Calculated properties

Cd3S2Se (space group P3m1) / DFT (PBEsol) / atomic volume: 26 Å³/atom
TaNb3V2N6 (space group P3m1), +1.5% biaxial strain in the (0001) plane / DFT (PBE) / atomic volume: 10 Å³/atom
Ba3CrO4F (space group I4/mcm) / PBE+U / atomic volume: 18 Å³/atom
ordered Sn0.25Ge0.5Si0.25O2 (space group Pmmm), ε_biax = -1.5% in the (001) plane / rigid-ion Morse (force field) / atomic volume: 10 Å³/atom
MoTiS2Se2 (space group P3m1) / rev-vdW-DF2 / atomic volume: 20 Å³/atom
Tl3I2Br (space group P-6m2) / DFT (PBEsol) / atomic volume: 39 Å³/atom
MgMnSeTe (space group Pm) / DFT (PBEsol) / atomic volume: 22 Å³/atom
In2GaYN4 (space group Pm) / optB88-vdW / atomic volume: 16 Å³/atom
CaHf2O5 (space group Cmcm), +0.75% biaxial strain in the (001) plane / DFT (r2SCAN) / atomic volume: 15 Å³/atom
alpha-disodium disulfide / PET-MAD-S 1.6 (machine-learned potential) / atomic volume: 22 Å³/atom [measured: NaS (R-3m): volume = 26.23 Å³/atom (diffraction)]
CaSn2ZnSe4 (space group P4mm), P = 1 GPa / rev-vdW-DF2 / atomic volume: 25 Å³/atom
GaAlWO6 (space group P-421m) / SevenNet-0+D3(BJ) (machine-learned potential) / atomic volume: 10 Å³/atom